Simulation summary

PET-OMAD-S (machine-learned potential) predicts that ordered InP0.5As0.5 (space group No. 156) has a bulk modulus of 59 GPa. In the lab, TiCu (P4/nmm) shows a formation enthalpy of -22.2 kJ/mol, or -0.115 eV/atom (powder, calorimetry). AM05 predicts that γ-TiCu (remark: doubtful: it includes the strain energy of another functional's geometry) has a formation energy of -0.15 eV per atom. PBEsol gives Rb2AuMnCl6 (space group No. 164) (remark: doubtful: it includes the strain energy of another functional's geometry) a formation energy of -1.18 eV per atom. PBE predicts that Ni4AlGe (space group No. 26) has a net magnetic moment of 0.00 μB per atom. PBEsol predicts that TaNb3C4 (space group C2/m) has a volume of 11.0 Å³ per atom. In experiments on Mg0.25Zn0.75O (alloy, wurtzite, P63mc), the band gap is 3.8 eV (film, 300 K, optical absorption). HSE06 gives ordered Mg0.25Zn0.75O (space group No. 215) a calculated smallest direct gap of 2.928 eV. PBE predicts that GeSi3C3Sn (space group No. 8) ((100) in-plane biaxial strain of -0.5%) has a density of states within about 0.2 eV of the Fermi level of 0.124 states/eV per atom, an energy relative to the unstrained cell of 0.781 meV/atom and a mean in-plane stress, positive in tension of -1.645 GPa. PBEsol gives TiNbO4 (space group No. 119) (uniaxial strain ε = -0.8% along [110]) a net magnetic moment of 0.09 μB per atom. PET-MAD-S 1.6 (machine-learned potential) predicts that B1 SrS ((110) in-plane biaxial strain of +1.2%) has an energy relative to the unstrained cell of 2.530 meV/atom and a mean in-plane stress, positive in tension of 1.223 GPa. PBEsol gives a sheet of In4TeSeS2 (-1% in-plane uniaxial strain perpendicular to the shortest lattice vector) (remark: doubtful) an electron affinity of 4.39 eV. PBE predicts that a sheet of MoReSe4 has a density of states within about 0.2 eV of the Fermi level of 0.475 states/eV per atom. SCAN predicts that CrN (space group No. 139) ((001) in-plane biaxial strain of +1%) (remark: doubtful) has a density of states within about 0.4 eV of the Fermi level of 0.061 states/eV per atom. PBE gives Na2NiTiO4 (space group No. 10) ((100) in-plane biaxial strain of -0.75%) a longest distance from Ti to its first shell of neighbours of 2.023 Å and a strain normal to the (100) plane of 0.550 %. rVV10 predicts that NbZrS2Te2 (space group No. 187) has a lowest optical phonon at the zone centre (negative if imaginary) of -50.32 cm⁻¹. PBEsol predicts that AgAlTi2O6 (space group No. 123) (remark: doubtful: it includes the strain energy of another functional's geometry) has a formation energy of -2.15 eV per atom. PET-OMat-S (machine-learned potential) predicts that La2ScAlO6 (space group No. 123) (remark: without LO-TO splitting) has a highest zone-center phonon frequency of 725 cm⁻¹.